Simulation summary

Formula & Symmetry & System & Functional & Remark & Result & experiment \\
\hline
MnScF$_6$ & C2/m & - & DFT-r2SCAN & - & cell volume per atom 18.7 Å3/atom & - \\
FeCl$_3$ & Cm & - & r²SCAN+rVV10 & - & cell volume per atom 23.6 Å3/atom & FeCl3 (R-3): volume 23.12 Å³/atom (diffraction) \\
TlInO$_2$F$_2$ & F222 & - & DFT-r2SCAN & - & D$_{calc}$ 8.04 g/cc; energy relative to the most stable decomposition products 1 meV atom⁻¹; atomization energy per atom 3.83 eV/atom & - \\
CuMnF$_4$ & I4/mcm & - & r²SCAN+U & - & maximum atomic magnetic moment μ$_{max}$ 4.39 Bohr magnetons; net magnetization 0.69 T; E(lowest non-FM order) − E(FM) -33 meV per magnetic atom & - \\
FeO(OH) & P2$_1$/c & - & r²SCAN+U & - & D$_{calc}$ 4.53 g/cc; energy relative to the most stable decomposition products 32 meV atom⁻¹ & FeO(OH) (goethite, Pnma): density 4.3 g/cm³ (specific gravity) \\
HoAgSe$_2$ & I-42d & - & DFT-HSE06 & 4f levels left out & calculated direct band gap 3.19 eV & - \\
Ca$_2$O(OH)$_2$ & P-3m1 & - & r²SCAN+rVV10 & - & G 17 GPa; Young modulus 45 GPa & - \\
Ti2Ta3C3N2 & R3m & - & DFT-r2SCAN & - & enthalpy of formation -1.13 eV/atom & - \\
NaLuW$_2$O$_8$ & Cmm2 & spin-restricted & DFT-r2SCAN & - & calculated energy band gap 2.60 eV & - \\
WMn$_2$FeB$_4$ & Pm & - & DFT-r2SCAN & - & maximum atomic magnetic moment μ$_{max}$ 2.76 Bohr magnetons; net magnetization 1.22 T; Fermi-level spin polarization magnitude 20 %; E(lowest non-FM order) − E(FM) 66.5 meV per magnetic atom & - \\
NiMnSe2 & Pmma & - & r²SCAN+rVV10 & - & E(lowest non-FM order) − E(FM) -97 meV per magnetic atom & - \\
NaOH & I41md & - & DFT-r2SCAN & - & D$_{calc}$ 2.35 g/cc; energy relative to the most stable decomposition products 53 meV atom⁻¹; atomization energy per atom 3.47 eV/atom & NaOH (Cmcm): density 2.03 g/cm³, cohesive energy 999.75 kJ/mol (enthalpy of atomisation at 298 K) \\
LiVH$_4$ & P4/mmm & - & DFT-r2SCAN & - & cell volume per atom 6.9 Å3/atom & - \\
Cs3AgGe4 & Pmmn & - & r²SCAN+rVV10 & - & cell volume per atom 35.8 Å3/atom & - \\
RbAuF$_4$ & I4/mcm & - & DD-r²SCANH with spin-orbit coupling & - & calculated energy band gap 7.98 eV & - \\
Mn2Fe4Ir3Pt3 & P4/mmm & - & DFT-PBE & - & cell volume per atom 13.8 Å3/atom & - \\